Cs3GaWO6 (P2) was studied in r²SCAN, where its mean atomic volume equals 21.9 Å3/atom.
spodumene (LiAlSi₂O₆) was studied in r²SCAN, where its calculated direct band gap equals 6.56 eV.
monoclinic BiSbF₆ (Pm) was studied in HSE06, where its calculated direct band gap equals 5.96 eV and its calculated band gap with SOC equals 4.73 eV.
Within HSE06+D3, Na9H4F5 (Pmmn) is found to have a calculated band gap of 5.41 eV.
half-Heusler TiPtSn (F-43m) was studied in an independent-particle absorption spectrum (r²SCAN, shifted to HSE06's gap) (remark: by direct transitions alone, 0.87 eV above the indirect gap), where its photon energy at α = 1 × 10⁴ cm⁻¹ equals 2.18 eV.
cubic BaIrSb (P2₁3) was studied in anisotropic Eliashberg theory in PBEsol, where its superconducting transition temperature from anisotropic Eliashberg theory equals 0.0 K.
tetragonal La₉Zn (P4/mmm) was studied in r²SCAN, where its mean atomic volume equals 34.9 Å3/atom.
LuRuH (P4/mmm) was studied in r²SCAN+rVV10, where its mean atomic volume equals 13.1 Å3/atom.
tetragonal CsRh₂P₂ (I4/mmm) was studied in r²SCAN+rVV10, where its magnetic moment equals 0.00 Bohr magnetons per atom.
Within HSE06, monoclinic Sr₂Sb₂O₂S₃ (C2/m) is found to have a calculated band gap of 1.62 eV. As measured, Sr2Sb2O2S3 (P21/c) has a band gap of 2.44 eV (powder, diffuse reflectance).
Within r²SCAN, tetragonal Ac₂Hg₃Ga₄Sn (P-4m2) is found to have a magnetic moment of 0.00 Bohr magnetons per atom.
monoclinic Ra₂Pb(BO₃)₂ (C2/m) was studied in HSE06, where its calculated direct band gap equals 4.28 eV.
Within r²SCAN, orthorhombic LiCuHfSe₂S (Cmcm) is found to have an electron effective mass m* of 0.50 m_e.
KAu2 (Fd-3m) was studied in r²SCAN, where its mean atomic volume equals 22.4 Å3/atom. Experiment gives KAu2 (P63/mmc) a volume of 22.34 Å³/atom (diffraction).
Within HSE06, KLaS2 (R-3m) is found to have a calculated direct band gap of 3.81 eV.
orthorhombic MgNpO₄ (Cmmm) was studied in r²SCAN, where its largest atomic magnetic moment equals 0.93 μB, its spontaneous magnetization equals 0.00 T and its energetic preference for ferromagnetism over the lowest-lying alternative ordering equals -7 meV per magnetic atom.
Within r²SCAN, cubic Hf₆Ni₈Be₁₅ (Fm-3m) is found to have a maximum phonon frequency ω_max at the Gamma point (no NAC) of 600 cm^-1, a frequency of the lowest-lying optical mode of 81 cm^-1 and a phonon ω_rms of 367 cm^-1.
tetragonal Ti₃Fe₄Ru₂Si₃ (I4/mmm) (temperature: 300) was studied in Boltzmann equation in r²SCAN, where its direction-averaged lattice contribution to the thermal conductivity at room temperature from Boltzmann transport theory at the r2SCAN level equals 31.77 W/m-K.
monoclinic La₃Th (P2₁/m) was studied in r²SCAN+rVV10, where its mean atomic volume equals 34.7 Å3/atom.
Within r²SCAN, orthorhombic BaSiN₂ (Cmce) (remark: without LO-TO splitting) is found to have an ω_max(Γ) of 1077 cm^-1.
Within rev-vdW-DF2, orthorhombic CaCuO₂ (Amm2) is found to have a magnetic moment of 0.00 Bohr magnetons per atom.
Within r²SCAN+rVV10 with independent particles and HSE06's gap, tetragonal K₃In₅Se₈ (P422) is found to have a high-frequency dielectric constant ε_∞ in the independent-particle approximation of 6.46, a variation of the optical absorption onset with polarisation of 0.23 eV, a theoretical maximum solar cell efficiency for a film 500 nm thick of 11.0 % and a linear absorption coefficient at a wavelength of 589 nm of 0.00 per μm.
orthorhombic ZnAu₂BrCl₃ (Ima2) was studied in r²SCAN+rVV10, where its density equals 5.91 g/cm³, its formation energy ΔE_cp relative to the most competing phases equals 69 meV atom⁻¹ and its cohesive energy E_c equals 2.77 eV/atom.
HgInTe2Br (Pmn21) was studied in r²SCAN+rVV10, where its density equals 6.05 g/cm³, its formation energy ΔE_cp relative to the most competing phases equals 30 meV atom⁻¹ and its cohesive energy E_c equals 2.44 eV/atom.
Within r²SCAN+rVV10, monoclinic PdP₄S₅ (P2₁/m) is found to have a mean atomic volume of 23.0 Å3/atom.
Within r²SCAN, monoclinic Mg₂Ti₃O₈ (C2/m) is found to have a density of 3.72 g/cm³ and a cohesive energy E_c of 6.29 eV/atom.
KNiIO6 (P312) was studied in r²SCAN+U, where its magnetic moment equals 0.00 Bohr magnetons per atom.
Within r²SCAN, trigonal ThGa₂C₂ (P-3m1) is found to have a minimum principal-axis plasma energy ħω_p,min of 2.08 eV, a solar-weighted absorptance of a planar surface of 52 %, a quasi-static Q_LSPR (−ε_1/ε_2) at 633 nm of 0.00, a R(633 nm) of 43 % and a T_vis (daylight, 10 nm thick film) of 22 %.
hexagonal CsNbSe₂ (P6₃/mmc) was studied in r²SCAN, where its mean atomic volume equals 25.5 Å3/atom.
hexagonal Li₃IrPd₂ (P-6m2) was studied in r²SCAN, where its electron-phonon resistivity at 300 K equals 5.8 uOhm cm.
Within PBEsol, tetragonal Li₃Pd₄Pb (P4/mmm) is found to have an electron-phonon resistivity at 300 K of 7.7 uOhm cm.
Within r²SCAN+rVV10, orthorhombic CsPS₂F₂ (Amm2) is found to have a density of 2.87 g/cm³, a formation energy ΔE_cp relative to the most competing phases of 16 meV atom⁻¹ and a cohesive energy E_c of 3.87 eV/atom.